First-principles data

LDA run on Pb2SeTe (P-6m2), at 8 GPa (remark: doubtful: the gap is so narrow that the bands may be crossed or inverted) finished: theoretical smallest direct gap = 0.144 eV; vs lab value: PbSe0.5Te0.5 (alloy, Fm-3m) at ambient pressure: band gap = 0.3 eV (300 K, optical gap)
HSE06@PBE run on MoWO6 (Imma), P = 2 GPa finished: theoretical smallest direct gap = 1.810 eV
PBE0@PBE run on SnSi9 (Imm2) (remark: doubtful: the step to a band edge, which was taken from another method's bands, may not hold here) finished: theoretical smallest direct gap = 1.477 eV
vdW-DF2 run on GaAl2BN4 (P-6m2), at 1 GPa finished: theoretical smallest direct gap = 2.197 eV
vdW-DF-C09 run on Zn3MgS4 (Pm) finished: theoretical smallest direct gap = 2.493 eV; vs lab value: Zn0.75Mg0.25S (alloy, P63mc): band gap = 3.95 eV (film, 300 K, optical transmission)
HSE run on cubic zincblende aluminum nitride, in the unit cell of GaN finished: theoretical smallest direct gap = 4.422 eV; vs lab value: AlN (F-43m): smallest direct gap = 5.93 eV (film, spectroscopic ellipsometry)
PBE0@PBE run on Zn5MgS6 (Cm), P = 8 GPa finished: theoretical smallest direct gap = 4.546 eV
mBJ run on AlScN2 (P3m1), P = 9 GPa finished: theoretical smallest direct gap = 4.286 eV
HSE06@PBE run on MoSeTe (Pm) finished: theoretical smallest direct gap = 1.292 eV
GGA-PBEsol run on Hf2CaSrO6 (I-42m), (001) biaxial strain, ε = -1.2% finished: theoretical smallest direct gap = 4.110 eV
GGA-PBEsol run on HgCs2S2 (Pbam), (010) biaxial strain, ε = -1.2% finished: theoretical smallest direct gap = 2.252 eV
GGA-PBE run on TiMg2SiO6 (R3) finished: theoretical smallest direct gap = 3.451 eV
GW (G0W0@PBE) run on AlGa2ScO6 (Cm), P = 10 GPa finished: theoretical smallest direct gap = 5.229 eV
GGA-PBE run on thortveitite-type indium germanate (C2/m) finished: theoretical smallest direct gap = 1.764 eV; vs lab value: band gap = 4.43 eV
LDA run on cubic zinc sulfide finished: theoretical smallest direct gap = 2.124 eV; vs lab value: band gap = 3.6 eV (sphalerite, at Γ)
GGA-PBEsol run on 2H-CuScO2 (P6_3/mmc), (0001) biaxial strain, ε = -1.6% finished: theoretical smallest direct gap = 2.288 eV; vs lab value: unstrained CuScO2 (3-layer polytype, R-3m): optical gap = 3.88 eV (powder, UV-vis absorption spectra)
SCAN run on PbSb2Te4 (R-3m) finished: theoretical smallest direct gap = 0.193 eV
GGA-PBEsol run on Ti3HfO8 (Immm), uniaxial [010] strain of +1.5%, laterally clamped finished: theoretical smallest direct gap = 2.025 eV
GW (G0W0@PBE) run on tungsten trioxide (WO3) (Pm-3m), (001) biaxial strain, ε = +1% finished: theoretical smallest direct gap = 2.132 eV; vs lab value: unstrained WO3 (P21/c): smallest direct gap = 3.5 eV (direct optical gap, photoelectrochemical)
HSEsol run on ScAl2N3 (P63mc) finished: theoretical smallest direct gap = 4.487 eV
HSE06@PBE run on boron nitride (BN), ultrathin sheet, +1% in-plane biaxial strain finished: theoretical smallest direct gap = 6.055 eV
GW (G0W0@PBE) run on TiSi2O6 (C222) finished: theoretical smallest direct gap = 7.237 eV
HSE06@PBE run on SnGe3S2Se2 (Pm), (001) biaxial strain, ε = -1.6% finished: theoretical smallest direct gap = 1.363 eV
GGA-PBE run on Zr2SnCaSe6 (P4/mmm) (remark: doubtful: the gap is so narrow that the bands may be crossed or inverted) finished: theoretical smallest direct gap = 0.255 eV